First-principles data

Li2NaTaSe2S2 (Fmm2); PET-MAD-S 1.6 (machine-learned potential) (remark: without LO-TO splitting); highest optical phonon frequency at Γ 412 cm-1
BaTaRhO6 (P312); DFT (PBEsol); compression modulus 95 GPa
BaMoV2O8 (P-3m1); AM05; largest local magnetic moment (spin contribution) 0.951 Bohr magnetons
Co5PdPt2 (R3m); EAM (force field); min. optical phonon freq. at Γ (imag. as negative) 40.25 cm-1
Na4HgP2 (R-3m); DFT (PBEsol); V/N 25.9 Å³ per atom [measured: volume = 26.32 Å³/atom (diffraction)]
TiSnPtSe6 (P3m1); r2SCAN+D3(BJ); mean density of states in a window of roughly ±0.2 eV centred on E_F 0.136 states/eV per atom
CO2 (Cc); DFT (PBEsol); heat of formation -0.96 eV per atom
Pd3Co2AgIn2 (R3m); DFT (PBEsol); V/N 15.2 Å³ per atom
C6N6O3 (P21), at 2 GPa; HISS; theoretical smallest valence-to-conduction band gap at the same k-point 4.286 eV
Gd2Zn2In (P4/mbm), lattice parameters set to Gd2Cu2In values; r2SCAN meta-GGA; magnetic moment per atom 3.09 μB per atom
CoCu2Pt2Pd4 (Imm2); PET-OMat-S (machine-learned potential); heat of formation -0.06 eV per atom
CaCr2S4 (P2/m), spins parallel; rev-vdW-DF2+U+SOC; magnetic moment per atom 0.86 μB per atom
AuAg4 (I4/mmm); EAM (force field); elastic stiffness c44 47.11 GPa; Poisson's ratio ν_H in the Hill approximation 0.368; longitudinal wave speed c_L in a polycrystal 3.514 km s⁻¹; shear sound speed (polycrystalline) 1.608 km s⁻¹; Debye temperature Θ_D from the average sound velocity 210.0 K
Cu2ZnSnS3Se (Cc), +3% (001) biaxial strain; SG4; mean density of states in a window of roughly ±0.4 eV centred on E_F 0.315 states/eV per atom; strain energy per atom 11.21 meV atom⁻¹; half-trace of the in-plane stress tensor (compression negative) 3.043 GPa
PbHg2ZnS4 (R3m); r2SCAN meta-GGA; heat of formation -0.40 eV per atom
V6MnCo (Cmmm), P4/mmm order; HSE06 hybrid DFT; theoretical bandgap energy 0.00 eV
chalcopyrite silver thiogallate; HSE06 hybrid DFT; unit-cell edge length a 5.765 Å; cell length c 10.45 Å; volumetric mass density 4.623 g cm⁻³; average nearest-neighbour interatomic distance 2.358 Å; shortest S–neighbor distance in the first coordination shell 2.289 Å; longest S bond length in the first coordination shell 2.568 Å [measured: a = 5.755 Å, density = 4.72 g/cm³ (chalcopyrite, X-ray)]
CuFeBi (P4/nmm), uniaxially strained by +1.6% along [001]; DFT-LDA; V/N 16.3 Å³ per atom
nickel monosilicide (C2/m); HSE06 hybrid DFT; theoretical bandgap energy 0.00 eV [measured: NiSi (Pnma): band gap = 0 eV (metallic, no gap)]
MgLi8 (I4/mmm); PET-OMAD-S (machine-learned potential) (remark: doubtful: it relaxed to a cell whose proportions differ from the given one's by over 8%); G_Hill 8.38 GPa; modulus of elasticity (Hill average) 21.45 GPa; elastic stiffness c11 33.28 GPa; elastic stiffness c12 3.42 GPa; elastic stiffness c13 13.43 GPa; elastic stiffness c33 19.30 GPa
V2TiReS8 (Pm); DFT-LDA (remark: doubtful: it includes the strain energy of another functional's geometry); relative energy vs. the Pmm2 ordering with 57% heteroatomic pairs -3.330 meV atom⁻¹
ordered In0.25Al0.75S (P63mc), +1% (0001) biaxial strain; MS1; theoretical smallest valence-to-conduction band gap at the same k-point 2.839 eV
Ba2AlPbS6 (P4/mmm); BLYP; theoretical bandgap energy 0.00 eV
CeZnCd (P63/mmc); SevenNet-l3i5 (machine-learned potential); elastic stiffness c44 28.27 GPa; Poisson's ratio ν_H in the Hill approximation 0.279; longitudinal wave speed c_L in a polycrystal 3.518 km s⁻¹; shear sound speed (polycrystalline) 1.948 km s⁻¹; Debye temperature Θ_D from the average sound velocity 227.7 K